Hf3ZrCo4 (R-3m), neutral Co-on-Zr antisite, 32-atom cell, from the pure elements by r²SCAN -> formation energy 1.4 eV
Y4AsP2 (P21/m), Ta substituting for Y (next to 4 P), 1 in 16 by PET-MAD-S 1.6 (machine-learned potential) -> substitution energy E_sub 3.0 eV
Ba₂Sb₂AsP₃ (P1, No. 1) by r²SCAN -> V/N 29 Å³/atom
Rh4Cu5 (I4/mmm), Al substituting for Cu (next to 4 Cu and 8 Rh), 1 in 15 by r2SCAN+rVV10 -> substitution energy E_sub -1.8 eV
(010)-oriented CsKZnSn surface (Ama2, No. 40), thickness t = 12.3 Å by PET-OMAD-S (machine-learned potential) -> surface energy 0.3 J m-2
Ba₃AuAg₃ (C2/m, No. 12) by HSE06 (remark: doubtful: it includes the strain energy of another functional's geometry) -> formation energy per atom -0.4 eV/atom
(112̄0)-oriented PtSbSe surface (P3m1, No. 156), thickness t = 15.5 Å by BEEF-vdW -> calculated energy band gap 0.0 eV
Se (Pm-3m), I substituting for Se, 1 in 32 by PBEsol+D3(BJ) (remark: doubtful: it includes the strain energy of another functional's geometry) -> substitution energy E_sub 0.0 eV
DySI (Pmmn, No. 59), isolated sheet, 2 layers thick by HSE06+D3(BJ) (remark: not the ground state) -> total magnetic moment per atom 1.7 μ_B/atom
La2PbCl2 (P-3m1), neutral Cl-on-Pb antisite, 30-atom cell, from the pure elements by MACE-MPA-0+D3(BJ) (machine-learned potential) -> formation energy -2.0 eV
Ti₂SnN (R3m, No. 160) by r²SCAN -> V/N 14 Å³/atom
SrMgAu₅ (I4̄m2, No. 119) by r²SCAN -> V/N 20 Å³/atom
MnPt₂Sn₄ (R3̄m, No. 166) by r²SCAN -> formation energy per atom -0.4 eV/atom
Pt3Ni2CuAl9 (P3m1) by HSE06 -> N(E) within ~0.4 eV of EF 0.167 states/eV per atom
Nb₂CP (P6₃/mmc, No. 194), neutral phosphorus vacancy defect (VP), 32-atom supercell, elemental reference states by GGA-PBEsol -> formation energy 2.6 eV
Sn₆CuAg₅ (R3̄, No. 148) by GGA-PBEsol -> V/N 22 Å³/atom
L12-ordered Fe₃Pt, manganese substituting for iron (MnFe), 1 out of 24 by HSE06 (remark: doubtful: the cells may differ in a second way, such as a distortion that only some of them made, so their differences needn't come from the stated change) -> N(E) within ~0.4 eV of EF 0.356 states/eV per atom, spin polarization around the Fermi energy -48.22 %, largest on-site spin moment 4.134 μB
Cr4ZnC2P (P-6m2) by HSE06 -> calculated energy band gap 0.0 eV
CsCdBr3 (P63/mmc) by DSH -> calculated widest DOS gap near the Fermi level EF 5.817 eV, calculated highest occupied to lowest unoccupied eigenvalue gap 5.817 eV [observed: optical gap 4.1 eV (experimental value quoted from earlier work)]
HfMoN₂ (Pnma, No. 62) by GGA-PBEsol -> Debye temperature from elastic constants 579.1 K
hexagonal GST-147, copper substituting for antimony (CuSb) (site 1 of 2), x_Cu = 8.33% by HSE06 -> calculated widest DOS gap near the Fermi level EF 0.599 eV, calculated highest occupied to lowest unoccupied eigenvalue gap 0.000 eV [observed: GeSb4Te7 (amorphous): optical gap 0.5 eV (film, optical transmission)]
(010)-oriented La₃NPBi surface (P2₁/m, No. 11), thickness t = 4.3 Å by GGA-PBEsol -> calculated energy band gap 0.3 eV
Mn₂Fe₄Ga₂C (P4/mmm, No. 123) by LDA -> N(E) within ~0.4 eV of EF 0.826 states/eV per atom, spin polarization around the Fermi energy -36.82 %, largest on-site spin moment 2.144 μB
V3Se4 (C2/m), (110) surface, 6.4 Å film by PBEsol+DMFT (remark: not the ground state) -> largest persistent d-electron local moment in the paramagnet 2.250 μB, maximum instantaneous local moment of a d shell 2.654 μB
TiSi₃TaC₅ (P3m1, No. 156), molybdenum substituting for tantalum (MoTa), 1 out of 4 by r2SCAN+SOC -> N(E) within ~0.4 eV of EF 0.178 states/eV per atom
AgF₂ (silver(II) fluoride) (Pbcn, No. 60), (010) face, thickness t = 5.3 Å by HSE06 (remark: doubtful: it includes the strain energy of another functional's geometry) -> surface energy 0.7 J m-2
Zr4CO (Pnc2), neutral Zr vacancy (next to 2 C and 1 O), 24-atom cell by HISS -> N(E) within ~0.4 eV of EF 0.450 states/eV per atom
Rb₂Mn₃S₄ (Ibam, No. 72), neutral sulfur vacancy defect (VS), supercell size: 36 atoms by r²SCAN (remark: not the ground state) -> cell spin magnetic moment 60 μB, largest on-site spin moment 4.476 μB
Lu₅Si₃O (Fmmm, No. 69), neutral oxygen vacancy defect (VO), supercell size: 36 atoms by r²SCAN -> N(E) within ~0.4 eV of EF 0.591 states/eV per atom
(110)-oriented MgScZr₂ surface (Pmm2, No. 25), thickness t = 10.3 Å by LDA -> WF 4.1 eV
In₅AlN₃As₃ (Cm, No. 8), silicon substituting for arsenic (SiAs) (site 2 of 3), 1 out of 9 by r²SCAN -> N(E) within ~0.4 eV of EF 0.092 states/eV per atom
La₃Pt₃P₂, thin (001)-oriented layer, ca. 8 Å thick, in the ordered crystal's own setting, outermost Pt sites occupied by Pd by r²SCAN -> WF 3.5 eV